When ZrO2 (P21/c) is measured, the band gap is 5.5 eV. With LDA, we obtain for monoclinic ZrO2 in P21/c a calculated band gap of 3.48 eV. When bulk GaP0.5As0.5 (alloy, F-43m) is measured, the band gap is 2.05 eV. With HSE06@PBE, we obtain for the (11-20) surface of CuPt-ordered Ga2PAs in R3m (6.0 Å film) a calculated band gap of 1.00 eV. Calculations on a (0001) film of La (about 9 Å thick) with r²SCAN yield a calculated band gap of 0.00 eV. Calculations on a (110) thin film of nickel monoaluminide (about 8 Å thick, with Ga for the outermost Al) with revPBE yield a calculated band gap of 0.00 eV. With GGA-PBEsol, we obtain for orthorhombic Ga2AlAs2Sb in Imm2 a calculated band gap of 0.39 eV. As measured, MgGeN2 (Pna21) has a band gap of 4.28 eV (film, optical transmittance). Calculations on orthorhombic MgGeN2 in Pna21 with LDA yield a calculated band gap of 2.97 eV. Calculations on the (1 1 0) orthorhombic ScInAl2N4 surface in Imma (10.8 Å film) with GGA-PBEsol yield a calculated band gap of 1.48 eV. Calculations on the (1 0 0) monoclinic ordered Mg0.6Zn0.4O surface in C2/m (4.3 Å film) with GGA-PBE (remark: doubtful: the gap is so narrow that the bands may be crossed or inverted) yield a calculated band gap of 0.04 eV. Calculations on the (11-20) trigonal ordered Mg0.5Cd0.5Se surface in P3m1 (6.5 Å film) with HSE06@PBE yield a calculated band gap of 2.97 eV. With HSE06@PBE, we obtain for rhombohedral Sb2Se2Te in R3m (remark: doubtful: the step to a band edge, which was taken from another method's bands, may not hold here) a calculated band gap of 0.21 eV. When bulk ZnSe0.5Te0.5 (alloy, F-43m) is measured, the band gap is 2.12 eV. Calculations on the (11-20) rhombohedral ordered ZnSe0.5Te0.5 surface in R3m (4.2 Å film) with GLLB-SC yield a calculated band gap of 3.94 eV. Experimentally, bulk SnO2 (P42/mnm) has a band gap of 3.47 eV (298 K). Calculations on the (0001) trigonal tin(IV) oxide surface in P3221 (10.6 Å film) with HSE06@PBE yield a calculated band gap of 3.27 eV.